DFT results

GaIn3Se2S2 [No. 156], -1.2% biaxial strain in the (0001) plane by PBE+D3(BJ) => a-axis length 3.832 Å, lattice constant c 16.38 Å, theoretical density 5.071 g/cm³, mean nearest-neighbor separation 2.539 Å, shortest In–neighbor distance in the first coordination shell 2.523 Å, largest In–ligand distance in the first coordination shell 2.778 Å
Ru2Br3I3 [Amm2], -1.2% biaxial strain in the (100) plane by PBE+D3(BJ) => a-axis length 5.993 Å, cell parameter along the b axis 11.34 Å, lattice constant c 6.589 Å, theoretical density 6.100 g/cm³, mean nearest-neighbor separation 2.578 Å, shortest Ru–neighbor distance in the first coordination shell 2.538 Å
MoNi6Si6 [No. 191] by DFT (PBE) => a-axis length 4.877 Å, lattice constant c 7.523 Å, theoretical density 6.607 g/cm³, mean nearest-neighbor separation 2.376 Å
Fe3TeO6 [No. 146], -0.75% uniaxial strain along [0001] by DFT (PBE) => a-axis length 5.309 Å, lattice constant c 13.93 Å, theoretical density 5.732 g/cm³, mean nearest-neighbor separation 2.008 Å, shortest Fe–neighbor distance in the first coordination shell 1.952 Å, largest Fe–ligand distance in the first coordination shell 2.155 Å
Nb2VRu5B2 [P4/mbm] by DFT (PBE) => a-axis length 9.342 Å, lattice constant c 2.969 Å
Al8In2P5Sb5 [No. 8], +4.5% uniaxial strain along [010] by DFT (r2SCAN) => a-axis length 21.68 Å, cell parameter along the b axis 4.348 Å, lattice constant c 11.49 Å, theoretical density 3.845 g/cm³, mean nearest-neighbor separation 2.477 Å, shortest In–neighbor distance in the first coordination shell 2.568 Å
CuNiSe2 [P3m1], +2% biaxial strain in the (0001) plane by DFT (r2SCAN) => a-axis length 3.883 Å, lattice constant c 17.31 Å, theoretical density 6.178 g/cm³, mean nearest-neighbor separation 2.346 Å, shortest Ni–neighbor distance in the first coordination shell 2.308 Å, largest Ni–ligand distance in the first coordination shell 2.666 Å
MoVTaSi6 [No. 3], at 3 GPa by DFT (PBE) => a-axis length 4.645 Å, cell parameter along the b axis 6.461 Å, lattice constant c 4.655 Å, theoretical density 6.779 g/cm³, mean nearest-neighbor separation 2.508 Å, shortest V–neighbor distance in the first coordination shell 2.505 Å
ScAlO3 [R32], +1.5% uniaxial strain along [0001] by DFT (PBEsol) => a-axis length 5.046 Å, lattice constant c 13.77 Å, theoretical density 3.935 g/cm³, mean nearest-neighbor separation 1.961 Å, shortest Sc–neighbor distance in the first coordination shell 2.012 Å, largest Sc–ligand distance in the first coordination shell 2.197 Å; vs measured: unstrained ScAlO3 (perovskite, Pnma): density 4.28 g/cm³
Ge3Si3N8 [No. 166], +0.5% biaxial strain in the (0001) plane by DFT (PBE) => a-axis length 5.733 Å, lattice constant c 13.95 Å, theoretical density 5.199 g/cm³, mean nearest-neighbor separation 1.859 Å, shortest N–neighbor distance in the first coordination shell 1.791 Å, largest N–ligand distance in the first coordination shell 2.007 Å
GaIn2As3 [No. 119], -0.8% biaxial strain in the (001) plane by DFT (PBE) => a-axis length 4.234 Å, lattice constant c 18.28 Å, theoretical density 5.309 g/cm³, mean nearest-neighbor separation 2.588 Å, shortest In–neighbor distance in the first coordination shell 2.647 Å, largest In–ligand distance in the first coordination shell 2.653 Å
zinc oxide (ZnO) [No. 123], -2.4% biaxial strain in the (001) plane by rVV10 => a-axis length 2.792 Å, lattice constant c 3.504 Å, theoretical density 4.949 g/cm³, mean nearest-neighbor separation 1.974 Å, shortest Zn–neighbor distance in the first coordination shell 1.974 Å, largest Zn–ligand distance in the first coordination shell 1.974 Å; vs measured: unstrained ZnO (P63mc): density 5.61 g/cm³ (bulk)
BaFeCoAs2 [I-4m2], -1% biaxial strain in the (001) plane by DFT (PBE) => a-axis length 3.882 Å, lattice constant c 13.04 Å, theoretical density 6.791 g/cm³, mean nearest-neighbor separation 2.533 Å, shortest Fe–neighbor distance in the first coordination shell 2.317 Å, largest Fe–ligand distance in the first coordination shell 2.317 Å
Ge4SSe2Te [No. 6], -3% uniaxial strain along [010] by rev-vdW-DF2 => a-axis length 4.584 Å, cell parameter along the b axis 3.805 Å, lattice constant c 11.09 Å, theoretical density 5.222 g/cm³, mean nearest-neighbor separation 2.551 Å, shortest Se–neighbor distance in the first coordination shell 2.584 Å
phenacite-type germanium nitride, started as P63/m by DFT (PBEsol) => a-axis length 8.094 Å, lattice constant c 3.098 Å, theoretical density 5.176 g/cm³, mean nearest-neighbor separation 1.846 Å, d_min(Ge–any atom) 1.843 Å; vs measured: a = 8.038, c = 3.074 Å (powder); Ge3N4 (hexagonal): density 5.25 g/cm³ (powder, 298 K)
TaCl2Br2 [Cm], at 3 GPa by PBE+D3(BJ) => a-axis length 11.52 Å, cell parameter along the b axis 6.829 Å, lattice constant c 8.154 Å, theoretical density 5.753 g/cm³, mean nearest-neighbor separation 2.426 Å
NiIBr, isolated sheet by DFT (PBEsol) => a-axis length 3.750 Å, mean nearest-neighbor separation 2.578 Å, thickness between the outermost atoms 2.857 Å, shortest I–neighbor distance in the first coordination shell 2.644 Å, largest I–ligand distance in the first coordination shell 2.644 Å
SnTiPb2O6 [No. 99], +1% uniaxial strain along [001] by DFT (PBEsol) => a-axis length 3.981 Å, lattice constant c 8.256 Å, theoretical density 8.593 g/cm³, mean nearest-neighbor separation 2.076 Å, shortest O–neighbor distance in the first coordination shell 1.809 Å, largest O–ligand distance in the first coordination shell 2.148 Å
Zr4Hf2C3N3 [No. 12] by DFT (PBE) => a-axis length 10.37 Å, cell parameter along the b axis 4.629 Å, lattice constant c 6.563 Å, theoretical density 8.889 g/cm³, mean nearest-neighbor separation 2.289 Å, lattice parameter β (conventional cell) 108.4 deg
V2Cs2Sb2O7 [No. 164] by PBE+U => a-axis length 6.073 Å, lattice constant c 9.168 Å
Sn4HfS8Se2 [No. 156] by PBE+D3(BJ) => a-axis length 3.687 Å, lattice constant c 29.26 Å, theoretical density 5.148 g/cm³, mean nearest-neighbor separation 2.595 Å
Cd2AsI [No. 156] by PBE+D3(BJ) => a-axis length 4.498 Å, lattice constant c 7.570 Å, theoretical density 5.342 g/cm³, mean nearest-neighbor separation 2.680 Å
D019 YAl3 [P63/mmc] by DFT (PBEsol) => a-axis length 6.231 Å, lattice constant c 4.566 Å, theoretical density 3.674 g/cm³, mean nearest-neighbor separation 2.830 Å, shortest Al–neighbor distance in the first coordination shell 2.761 Å, largest Al–ligand distance in the first coordination shell 3.470 Å; vs measured: a = 6.276, c = 4.582 Å; YAl3 (hexagonal, high-temperature): density 3.6 g/cm³
MoWO6 [No. 4], +1.6% biaxial strain in the (001) plane by DFT (PBEsol) => a-axis length 3.965 Å, cell parameter along the b axis 7.562 Å, lattice constant c 7.353 Å, theoretical density 5.660 g/cm³, mean nearest-neighbor separation 1.783 Å, shortest O–neighbor distance in the first coordination shell 1.725 Å
Al2Ga5InSe8 [No. 156] by PBE+D3(BJ) => a-axis length 3.795 Å, lattice constant c 32.25 Å, theoretical density 4.744 g/cm³, mean nearest-neighbor separation 2.494 Å, shortest Ga–neighbor distance in the first coordination shell 2.452 Å, largest Ga–ligand distance in the first coordination shell 2.612 Å
MoNbSe2S2 [No. 156] by PBE+D3(BJ) => a-axis length 3.286 Å, lattice constant c 12.31 Å, theoretical density 5.928 g/cm³, mean nearest-neighbor separation 2.475 Å, shortest Mo–neighbor distance in the first coordination shell 2.418 Å, largest Mo–ligand distance in the first coordination shell 2.539 Å
HfTi3AlN3 [P-6m2] by DFT (PBEsol) => a-axis length 3.029 Å, lattice constant c 23.54 Å, theoretical density 6.944 g/cm³, mean nearest-neighbor separation 2.196 Å, shortest Hf–neighbor distance in the first coordination shell 2.190 Å, largest Hf–ligand distance in the first coordination shell 2.213 Å
Ti2SiGe [No. 47], -1.2% biaxial strain in the (100) plane by DFT (PBE) => a-axis length 3.706 Å, cell parameter along the b axis 3.745 Å, lattice constant c 4.393 Å, theoretical density 5.350 g/cm³, mean nearest-neighbor separation 2.634 Å, shortest Si–neighbor distance in the first coordination shell 2.634 Å
NbW2TiO8 [No. 47] by DFT (r2SCAN) => a-axis length 2.829 Å, cell parameter along the b axis 6.856 Å, lattice constant c 6.919 Å, theoretical density 7.876 g/cm³, mean nearest-neighbor separation 1.984 Å, shortest W–neighbor distance in the first coordination shell 1.968 Å
TiF2Cl2 [No. 65], +0.5% biaxial strain in the (010) plane by r2SCAN+D3(BJ) => a-axis length 3.905 Å, cell parameter along the b axis 14.88 Å, lattice constant c 3.901 Å, theoretical density 2.297 g/cm³, mean nearest-neighbor separation 2.060 Å, shortest Ti–neighbor distance in the first coordination shell 1.951 Å
Zr2HfPb3O9 [No. 65] by DFT (r2SCAN) => a-axis length 5.875 Å, cell parameter along the b axis 17.66 Å, lattice constant c 4.132 Å, theoretical density 8.726 g/cm³, mean nearest-neighbor separation 2.196 Å
AgNb [No. 65] by DFT (PBEsol) (remark: doubtful) => a-axis length 3.719 Å, cell parameter along the b axis 4.013 Å